GGA-PBE run on ScInGaAlN4 in P1, #1, P1 order with 56% unlike pairs finished: ΔE relative to the Pm configuration = -1.314 meV atom⁻¹
GGA-PBEsol run on TiAl2 in Fm-3m, #225 finished: volume = 19.6 A^3/atom; vs observed: TiAl2 (Cmmm): volume = 16.09 Å³/atom (diffraction)
GGA-PBE run on Al2O3 in R3m, +2.4% uniaxial strain along [0001] finished: ε(0) = 20.2; vs observed: unstrained Al2O3 (hexagonal, R-3c): static permittivity = 9.4
optB88-vdW run on Ta2NbMoC4 in Cm, +2.4% biaxial strain in the (001) plane finished: mean density of states in a window of roughly ±0.2 eV centred on EF = 0.346 states/eV per atom
SCAN run on Tl4C3 in R-3m, #166 (remark: doubtful: it includes the strain energy of another functional's geometry) finished: formation enthalpy = 1.59 eV atom⁻¹
r²SCAN run on Ru3Ir in Pmm2, #25, +1.5% biaxial strain in the (010) plane, other dimensions held finished: mean density of states in a window of roughly ±0.2 eV centred on EF = 0.817 states/eV per atom, average band velocity magnitude at EF = 5.782 10⁵ m/s, strain energy Es = 15.01 meV atom⁻¹, mean biaxial stress (tension positive) = 11.45 GPa
GW (G₀W₀@PBE) run on ScGa2BN4 in P3m1 finished: theoretical direct band gap = 3.553 eV
GGA-PBE run on In5ScN6 in Cm, #8 finished: average Sc-site bond length (4 nearest neighbors) = 2.122 Å
GGA-PBEsol run on Fe2PdPt3Ni2 in Pmmm, #47 finished: formation enthalpy = -0.17 eV atom⁻¹
PBE0 run on YbNbO4 in Cmmm, #65 (remark: 4f levels left out) finished: theoretical direct band gap = 4.577 eV; vs observed: YbNbO4 (monoclinic fergusonite, C2/c): band gap = 4.9 eV (powder, UV-vis diffuse reflectance)
PBE+U run on MgMn2F10 in C2, #5 finished: total magnetic moment per atom = 0.46 Bohr magnetons per atom
GGA-PBEsol run on Pb3CdSe4 in C2/m finished: volume = 26.8 A^3/atom
r²SCAN run on PbSiCSn in P3m1, #156 (remark: doubtful: it includes the strain energy of another functional's geometry) finished: formation enthalpy = 0.40 eV atom⁻¹
PET-OMAD-S (machine-learned potential) run on SrMg2PAs in P4mm, #99 finished: formation enthalpy = -0.83 eV atom⁻¹
GGA-PBEsol run on BaHf3O6 in P4/mmm, #123 finished: formation enthalpy = -2.78 eV atom⁻¹
r²SCAN run on TiPt2NiSi4 in Pm, #6 (remark: doubtful: it includes the strain energy of another functional's geometry) finished: formation enthalpy = -0.54 eV atom⁻¹
MACE-MPA-0+D3(BJ) (machine-learned potential) run on BiSbSe2Te in R3m, #160 finished: K0 = 37 GPa; vs observed: BiSbSe2Te (alloy, R-3m): bulk modulus = 46.5 GPa (high-pressure X-ray diffraction)
r2SCAN+D4 run on In2Al3P2As3 in R3m, #160 finished: electron band mass = 0.36 m_e
GGA-PBE run on MoCrSi2 in P21, -0.8% biaxial strain in the (001) plane finished: mean density of states in a window of roughly ±0.2 eV centred on EF = 0.686 states/eV per atom, near-EF spin polarization = 15.14 %
RPBE run on ZnTiMoO6 in Cm, #8 (remark: doubtful) finished: orientationally averaged effective hole mass (harmonic average) = 3.436 m_e
GGA-PBE run on HfSn3Se6S2, sheet finished: electron band mass = 0.35 m_e
PBEsol+D3 run on CaAl2Si2 in P-3m1, #164, +1% biaxial strain in the (0001) plane finished: volume = 20.6 A^3/atom; vs observed: unstrained CaAl2Si2 (P-3m1): volume = 21.11 Å³/atom (diffraction)
MACE-MPA-0 (machine-learned potential) run on Cu2ZnSnS4 in I-42m, #121, -3% uniaxial strain along [001] finished: volume = 20.3 A^3/atom; vs observed: unstrained Cu2ZnSnS4 (I-4): volume = 20.02 Å³/atom (293 K, diffraction)
GW (G₀W₀@PBE) run on zincblende AlP in F-43m, #216 finished: theoretical bandgap = 2.39 eV; vs observed: band gap = 2.45 eV (300 K, indirect absorption edge)
r²SCAN run on Ru4Pt2NiAl7 in P4mm, #99, -0.8% uniaxial strain along [110] finished: a = 3.010 Å, unit-cell edge length c = 20.51 Å, volumetric mass density = 9.310 g/cc, avg. NN distance rNN = 2.540 Å, minimum distance from Pt to its nearest neighbors = 2.603 Å, first-shell Pt bond distance (max.) = 3.010 Å
MACE-MPA-0 (machine-learned potential) run on InTiO3 in Pm-3m, #221 finished: formation enthalpy = -2.20 eV atom⁻¹
PET-OMAD-S (machine-learned potential) run on ordered In0.5Ga0.5Sb in P3m1, #156, +1.5% uniaxial strain along [1-100] finished: lowest zone-center optical phonon frequency (negative if imaginary) = 33.72 1/cm
HSE run on SnO in Cmce, #64 finished: theoretical bandgap = 2.12 eV; vs observed: SnO (P4/nmm): band gap = 0.7 eV (indirect, optical absorption)
GGA-PBE run on Sb4NCl in P3m1, #156 (remark: doubtful: it includes the strain energy of another functional's geometry) finished: formation enthalpy = 0.24 eV atom⁻¹
GGA-PBE run on BaGeCO in P3m1, #156 (remark: doubtful: it includes the strain energy of another functional's geometry) finished: formation enthalpy = 0.14 eV atom⁻¹
SevenNet-0 (machine-learned potential) run on Sr2RuTaO6 in P4/mmm, #123, +1.6% biaxial strain in the (001) plane, other dimensions held finished: strain energy Es = 7.750 meV atom⁻¹, mean biaxial stress (tension positive) = 5.724 GPa
GGA-PBE run on ZnCdCu4O6 in Cm, #8 finished: volume = 12.8 A^3/atom